Calculated properties

hybrid DFT (HSE06) gives PdBr2 (P21/c) a calculated band-gap energy of 2.27 eV. hybrid DFT (HSE06) predicts that WMgTbLiN4 (Pc) (remark: 4f levels left out) has a calculated band-gap energy of 4.13 eV. DFT (r2SCAN) gives CaO2 (C2/c) a calculated band-gap energy of 3.71 eV. In experiments on BaGa2SiS6 (alloy, R3), the band gap is 3.75 eV. hybrid DFT (HSE06) predicts that BaGa2SiS6 (P1) has a calculated band-gap energy of 3.89 eV. r2SCAN+rVV10 gives Bi3Th2Te (P4mm) a calculated band-gap energy of 0.00 eV. r2SCANh gives InMg2LiSb4 (Pc) a calculated band-gap energy of 1.06 eV. DFT (r2SCAN) gives TiScB4 (Pmmm) a calculated band-gap energy of 0.00 eV. DD-RSH-CAM with spin-orbit coupling predicts that HgAsP3 (P3m1) has a calculated band-gap energy of 0.63 eV. hybrid DFT (HSE06) predicts that Ga2ZnGeAs4 (I-42m) has a calculated band-gap energy of 1.27 eV. an optimally tuned hybrid gives BPON2 (Cc) a calculated band-gap energy of 8.37 eV. DFT (r2SCAN) predicts that AlGaBaO4 (P21) has a calculated band-gap energy of 4.36 eV. HSE06+D3 predicts that Te2O5 (P21) has a calculated band-gap energy of 3.40 eV. r2SCAN+rVV10 predicts that Hg3ZnS4 (P3121) has a calculated band-gap energy of 0.86 eV. r2SCAN+rVV10 predicts that La2Li2Se3 (R-3m) has a calculated band-gap energy of 0.00 eV. DFT (r2SCAN) gives InBeHgAgTe4 (I-4) a calculated band-gap energy of 0.60 eV. hybrid DFT (HSE06) predicts that Ba2Te7O16 (Cm) has a calculated band-gap energy of 4.09 eV. hybrid DFT (HSE06) predicts that Bi2SnCs5P (P21/c) has a calculated band-gap energy of 0.67 eV. HSEsol predicts that TiZnCuCsS4 (P2) has a calculated band-gap energy of 2.95 eV. As measured, ThCuKS3 (Cmcm) has an optical gap of 2.95 eV (at an unstated temperature, by optical spectroscopy). DD-r2SCANH with spin-orbit coupling gives ThCuKS3 (Cmcm) a calculated band-gap energy of 3.48 eV. DFT (r2SCAN) predicts that HfB2O5 (P21) has a calculated band-gap energy of 4.89 eV. hybrid DFT (HSE06) gives VBaTlO4 (Pnma) a calculated band-gap energy of 4.69 eV. hybrid DFT (HSE06) gives ZnCuLuAs2 (P3m1) a calculated band-gap energy of 0.55 eV. Experiment gives Ba0.5Sr0.5TiO3 (alloy, Pm-3m) an optical gap of 3.2 eV (film, spin-coated at 8000 rpm on Si, annealed at 850 C, Tauc plot from reflectance). hybrid DFT (HSE06) predicts that Ti2SrBaO6 (R3m) has a calculated band-gap energy of 3.60 eV. r2SCAN+U predicts that Ti3V2O11 (C2/c) has a calculated band-gap energy of 1.94 eV. DD-r2SCANH with spin-orbit coupling predicts that GeSiSe3 (C2/m) has a calculated band-gap energy of 1.82 eV. hybrid DFT (HSE06) gives SiTe2 (I-43m) a calculated band-gap energy of 2.29 eV. hybrid DFT (HSE06) predicts that Be4HgTe4S (R3m) has a calculated band-gap energy of 1.84 eV. r2SCAN+rVV10 predicts that SiS2 (Fdd2) has a calculated band-gap energy of 3.43 eV. hybrid DFT (HSE06) gives SnLuLi (F-43m) a calculated band-gap energy of 1.10 eV. HSE06+D3 predicts that C10H17 (P-1) has a calculated band-gap energy of 3.30 eV. HSE06+D3 predicts that ordered W0.25Mo0.75S2 (R3m) has a calculated band-gap energy of 1.27 eV. hybrid DFT (HSE06) predicts that PdAg2O3 (Imma) has a calculated band-gap energy of 0.44 eV.